Calculated properties

When Ga2 In3 N5 (space group #8) (+1.5% uniaxial deformation along [010]) is calculated with PET-OMat-S (machine-learned potential), the volume per atom is 14.3 Å³/atom.
When Hf3 O8 Zr1 (space group #215) is calculated with MACE-MPA-0+D3(BJ) (machine-learned potential) (remark: without LO-TO splitting), the ω_max(Γ) is 709 cm⁻¹.
We ran PET-OMat-S (machine-learned potential) on CoAgCu2 (space group Pmm2) (+0.8% uniaxial strain along [001]) and found that its volume per atom is 13.3 Å³/atom.
We ran vdW-DF-cx on C3 Ge1 Ti4 (space group #215) (remark: doubtful: it includes the strain energy of another functional's geometry) and found that its formation energy per atom is 0.02 eV per atom.
When B2 MgLa is calculated with r²SCAN (remark: without LO-TO splitting), the ω_max(Γ) is 200 cm⁻¹.
We ran HSE06 on Al3 N1 P2 (space group #119) and found that its calculated bandgap energy is 1.60 eV.
We ran GGA-PBE on Ti4VCN4 (space group R3m) (+1% uniaxial strain along [0001], other dimensions held) and found that its average nearest-neighbor distance ⟨dNN⟩ is 2.112 Å, its distance from carbon to the closest atom in its first coordination shell is 2.076 Å and its longest C bond length in the first coordination shell is 2.126 Å.
We ran B3LYP on cubic perovskite BaTiO3 (under biaxial strain of -1.2% in the (001) plane) and found that its calculated lowest direct band-gap energy E_dir is 3.445 eV. In the lab, unstrained BaTiO3 (Pm-3m) shows a band gap of 3.41 eV (thermal gap from high-temperature equilibrium conductivity (above 600 C), conductivity minimum vs PO2).
When Nb1 Pt1 Ti2 (space group #225) is calculated with GGA-PBE, the B0 is 171 GPa.
We ran r²SCAN on C1 Hf1 N2 Ti2 (space group #139) and found that its lattice parameter along the a axis is 3.123 Å, its c is 12.99 Å, its density ρ is 8.234 g cm⁻³, its average nearest-neighbor distance ⟨dNN⟩ is 2.118 Å, its distance from titanium to the closest atom in its first coordination shell is 2.076 Å and its longest Ti bond length in the first coordination shell is 2.209 Å.
We ran GGA-PBE on rutile GeO2 ((001) plane strained biaxially by +2.25%, remaining dimensions unchanged) (remark: doubtful) and found that its ε(0) is 19.6. Measurements on unstrained GeO2 (P42/mnm) find a static permittivity of 14.5 (single crystal, in the basal plane, infrared reflectance).
When Fe5 Mo3 (space group #229) ((111) plane strained biaxially by +3.6%, remaining dimensions unchanged) is calculated with EAM (force field), the strain-induced change in total energy is 47.28 meV/atom and the half-trace of the in-plane stress tensor (compression negative) is 14.96 GPa.
When Hf2 Mo1 N4 Nb1 (space group #156) (under biaxial strain of -0.8% in the (0001) plane) is calculated with GGA-PBE, the N(E) within ~0.2 eV of EF is 0.457 states/eV per atom, the strain-induced change in total energy is 2.091 meV/atom and the half-trace of the in-plane stress tensor (compression negative) is -3.949 GPa.
We ran r²SCAN on Al1 In1 Sb2 (space group #115) and found that its volume per atom is 32.2 Å³/atom.
We ran PET-MAD-S 1.6+D3(BJ) (machine-learned potential) on TaOCl3 (space group P42/mnm) (at 1.5 GPa) and found that its volume per atom is 21.1 Å³/atom.
When Ge1 O2 Pb1 (space group #8) (P = 4 GPa) is calculated with PBE0@PBE, the calculated lowest direct band-gap energy E_dir is 2.663 eV.